Simulation summary

Ca2BiFeO6 (C2/m) by r2SCAN+SOC → orbital moment of Fe with magnetisation in the [1 −0.05 0.67] direction 0.014 μB, orbital moment of Fe with magnetisation in the [0.12 −0.78 1] direction 0.014 μB
C20H12Cl4N2 (P21/c) by r2SCAN+rVV10 shifted to the HSE06 gap → νd 6.2
InGeTaO6 (P-31c), hole-type charge carriers by HSE06+SOC → maximum PF/τ at 900 K 38 ×10¹⁰ W/(m K² s)
V3WFe2 (P4/mmm) by r2SCAN+SOC → anisotropy constant K -0.33 MJ/m³, MAE -0.033 meV per magnetic atom
AgAu2Zn6 (C2/m), 197Au Mössbauer spectroscopy by r²SCAN → Au quadrupole splitting -0.72 mm/s, Vzz(Au) -6.76 ×10²¹ V/m², quadrupole asymmetry parameter for gold 0.10
CaMgGe2O6 (C2/c), Eu_Ca, growth conditions most conducive to defect formation by r2SCAN with HSE06 band edges → formation energy with the Fermi level at midgap -0.43 eV
LaSeF (P63/mmc) by GW (G₀W₀@r2SCAN) → calculated Eg (direct) 3.18 eV, calculated Eg (with SOC) 3.04 eV, calculated lowest direct bandgap including spin-orbit interaction 3.04 eV; vs expt.: band gap = 2.81 eV (powder, diffuse reflectance)
Cu2ZnSnTe2Se2 (Fmm2) by r2SCAN+rVV10 → √⟨u_a²⟩ of Se at 298 K 0.103 Å, r.m.s. amplitude of vibration of selenium parallel to the b axis at 298 K 0.109 Å, r.m.s. amplitude of thermal vibration of Se along the c-axis at T = 298 K 0.104 Å
PuSnBr5 (P-1) by r2SCAN+rVV10 → calculated Eg (direct) 0.91 eV
MgIr2B2 (Fddd) by r²SCAN → Vzz(Ir) 41.4 ×10²¹ V/m², quadrupole asymmetry parameter for iridium 0.31
Pd3Au4Bi (I4/mmm) by r²SCAN → Vzz(Au) -5.11 ×10²¹ V/m², quadrupole asymmetry parameter for gold 0.67, Au quadrupolar coupling constant CQ (absolute value) 67.6 MHz, highest NQR transition frequency for Au 36.2 MHz
Hf2ON2 (P1), Nb_Hf, position 1a, x/a = 0.0, y/b = 0.51, z/c = 0.5 by r2SCAN with HSE06 band edges (remark: further charges may be stable) → transition level ε(+/0) measured from the VBM 2.75 eV, transition level ε(+/0) measured down from the CBM 0.41 eV